First-principles data

* CS14 (R-3m), at 4.5 GPa: PET-OMat-S+D3(BJ) (machine-learned potential) mean atomic volume 20.3 Å³ per atom; vs observed: CS14 (R-3m) at ambient pressure: volume 25.30 Å³/atom (diffraction)
* orthorhombic Bi2S2Se (Immm, orthorhombic): PET-OMat-S (machine-learned potential) mean atomic volume 30.9 Å³ per atom
* rhombohedral Fe3Co2Al3 (R3m, rhombohedral), pressure: 12 GPa: PBEsol magnetic moment 0.40 Bohr magnetons per atom
* tetragonal SnGe4Se3Te2 (I4mm, tetragonal), +2% equibiaxial strain in (110), other strain components zero: r2SCAN average nearest-neighbor distance 2.681 angstrom, shortest Ge–X distance (X in the first shell) 2.539 angstrom, longest Ge–X distance (X = first-shell neighbor) 3.493 angstrom
* orthorhombic TaNb5As6 (Amm2, orthorhombic): PET-OMat-S (machine-learned potential) bulk modulus K 161 GPa
* Mn3CuPtNi7 (Pmmm): BEEF-vdW magnetic moment 1.23 Bohr magnetons per atom
* MoFe2Ni5 (I4/mmm): PBEsol (remark: doubtful; without LO-TO splitting) highest phonon wavenumber at q = 0 (without LO–TO splitting) 294 cm-1
* monoclinic Au2C2N2SeS (Pm, monoclinic): SCAN0 computed E_g 3.75 eV
* orthorhombic CrTiBr5 (Immm, orthorhombic): r2SCAN mean atomic volume 30.2 Å³ per atom
* rhombohedral LaInS2 (R-3m, rhombohedral), -1.5% biaxial strain parallel to (0001): r2SCAN directionally averaged hole effective mass (harmonic mean) 0.391 m₀, ΔE vs. the undeformed cell 3.213 meV per atom, direction-averaged in-plane stress σ_ip (positive for tension) -1.159 GPa
* MgFeC2O6 (R-3): r2SCAN cell length a 4.666 angstrom, lattice constant c 14.97 angstrom, density 3.533 g/cm^3, average nearest-neighbor distance 1.455 angstrom; vs observed: MgFeC2O6 (pistomesite, R-3c): density 3.5 g/cm³
* trigonal Cs2CeCl6 (P-3m1, trigonal): PBEsol+D3(BJ) mean atomic volume 29.5 Å³ per atom; vs observed: volume 32.48 Å³/atom (diffraction)
* orthorhombic RuPt2NiAl4 (Cmmm, orthorhombic): PET-OMat-S (machine-learned potential) lowest zone-center optical phonon frequency (negative if imaginary) 74.20 cm-1
* triclinic Sn4Pb4SeSTe6 (P-1, triclinic): HSE06 computed lowest direct band-gap energy E_dir 0.569 eV
* monoclinic HfTiS3Se (Cm, monoclinic), +1.8% shear deformation between [001] and [010]: evGW@r²SCAN computed E_g 1.39 eV
* orthorhombic YLuFe2In4 (Amm2, orthorhombic): PBEsol mean atomic volume 20.3 Å³ per atom
* tetragonal VWMoPd (I4mm, tetragonal): SOGGA near-Fermi-level density of states (DOS, window half-width ≈ 0.4 eV) 0.709 states/eV per atom
* monoclinic ScInAl2O6 (Cm, monoclinic), using the InGaAl2O6 cell parameters: PBEsol lowest zone-center optical phonon frequency (negative if imaginary) 65.73 cm-1, average electronic part of the relative permittivity 4.081, mean long-wavelength refractive index 2.020
* monoclinic CrPdAu6 (C2/m, monoclinic): r2SCAN avg. NN distance at the Cr site (12 neighbors) 2.880 angstrom
* C10H7Sb3 (P-1), at 3 GPa: rVV10 lowest zone-center optical phonon frequency (negative if imaginary) 23.82 cm-1
* CaRhCoP2 (I-4m2), at 4 GPa: PBEsol mean atomic volume 14.1 Å³ per atom
* monoclinic Co6Al5Ga3 (Pm, monoclinic): HSE06 computed E_g 0.00 eV
* rhombohedral Hf2Mn3Fe (R-3m, rhombohedral), +2.25% biaxial strain parallel to (10-10): BEEF-vdW degree of spin polarisation around E_F 12.11 %, highest spin moment of any atom 1.634 Bohr magnetons
* Zr4AlN5 (R-3m): r2SCAN mean atomic volume 11.4 Å³ per atom